Calculated properties

Compound	Space group	Functional	Result	experimental value
Zn8Ni9Lu2	R-3m, No. 166	r2SCAN	mass per unit volume 9.22 g/cm^3; energy above the lowest-energy combination of other phases 5 meV atom⁻¹; atomisation energy per atom 3.61 eV per atom; DOS at EF 0.49 per eV per atom	-
Zn2RaSi2	I4/mmm, No. 139	PBE	mean atomic volume 21.7 A^3/atom	-
Co3Fe14Y2	R-3m, No. 166	r2SCAN	magnetic moment 2.18 Bohr magnetons per atom	-
SnZr2N4	Fd-3m, No. 227	r2SCAN	mass per unit volume 6.25 g/cm^3; energy above the lowest-energy combination of other phases 70 meV atom⁻¹; atomisation energy per atom 5.97 eV per atom; DOS at EF 0.01 per eV per atom	-
CrMnAs2	Pmc21	PBE	magnetic moment 0.99 Bohr magnetons per atom	-
OsEuB4	Cmmm, No. 65	r2SCAN	bulk elastic modulus 217 GPa	-
Al6CoCe	P4/mmm, No. 123	r2SCAN	mean atomic volume 18.1 A^3/atom	-
TcLi2O3	C2/c, No. 15	r2SCAN	maximum local magnetic moment 1.57 μB; Js 0.00 T	-
Mn2Sb2Te5	P63/mmc, No. 194	a test of r2SCAN's magnetic order (no splitting calculated)	mean altermagnetic spin-splitting energy calculated with the HSE06 hybrid functional 0.000 eV	-
GaMnSr2O5	Cmc21, No. 36	r2SCAN	mass per unit volume 5.45 g/cm^3; energy above the lowest-energy combination of other phases 49 meV atom⁻¹; atomisation energy per atom 5.22 eV per atom	-
NiCoMn2O6	R3	r2SCAN+U	bulk elastic modulus 200 GPa	-
AlLiF4	C2221, No. 20	r2SCAN	ΔHf -3.63 eV per atom	-
K2PtAt6	I4/mmm	r2SCAN+rVV10	mean atomic volume 40.3 A^3/atom	-
Ni4Sr3O12	P-6m2, No. 187	r2SCAN+U	mass per unit volume 4.81 g/cm^3; DOS at EF 0.48 per eV per atom	-
Au2SrGe2	I4/mmm, No. 139	r2SCAN	mean atomic volume 22.2 A^3/atom	volume 21.05 Å³/atom (diffraction)
icosahedral boron arsenide (B6As)	-	diffusion Monte Carlo on cohesion (with LDA's fixed nodes, against r2SCAN+rVV10)	change in cohesive energy on going from DFT to diffusion QMC -0.24 eV per atom	-